1. TiMo3CN3 [P3m1]: r²SCAN energy of formation -0.8 eV per atom
2. HfTi₄S₃Se₇ [P3m1], -1.2% (0001) biaxial strain: PBE+D3(BJ) volume 20 Å³ per atom
3. MgZn₄SSe₄ [Imm2]: PET-MAD-S 1.6+D3(BJ) (machine-learned potential) bulk modulus 63 GPa
4. YCu₄Al₈ [I4/mmm]: GGA-PBE lattice constant a 8.830 Å, lattice constant c 5.151 Å, density 4.622 g/cm³, mean distance to the nearest neighbour 2.643 Å, shortest distance from Al to its first shell of neighbours 2.571 Å, longest distance from Al to its first shell of neighbours 3.198 Å [lab value: a = 8.72, c = 5.16 Å (CeMn4Al8 type)]
5. WVS₃Se [P3m1], +2% [11-20] uniaxial strain: PBE+D3(BJ) net moment 0.1 μB per atom
6. K₂PtC₂ [P-3m1], +4.5% biaxial strain in (11-20), no Poisson relaxation: GGA-PBEsol mean distance to the nearest neighbour 2.146 Å, shortest distance from Pt to its first shell of neighbours 2.061 Å, longest distance from Pt to its first shell of neighbours 2.061 Å
7. CuGeSb2Te5 [P3m1]: rev-vdW-DF2 volume 28 Å³ per atom
8. Ti₂SiGe [Pmmm], -1.5% biaxial strain in (001), no Poisson relaxation: DFT-LDA density of states within about 0.2 eV of the Fermi level 0.570 states/eV per atom, energy relative to the unstrained cell 8.091 meV/atom, mean in-plane stress, positive in tension -6.113 GPa
9. Sn₃Ge₃Si₂ [P3m1]: GGA-PBEsol elastic constant C33 129.6 GPa, elastic constant C44 29.96 GPa
10. ScPbPBr2 [P-6m2]: rVV10 volume 36 Å³ per atom
11. MgGeO₃ (magnesium metagermanate) [P4mm], 1 GPa: PBE0@PBE theoretical smallest direct gap 4.861 eV [lab value: MgGeO3 (Pbca) at ambient pressure: optical gap = 5.68 eV (polycrystal, 295 K, diffuse reflectance)]
12. TiWCN [P3m1], -2% [0001] uniaxial strain: DFT-LDA volume 10 Å³ per atom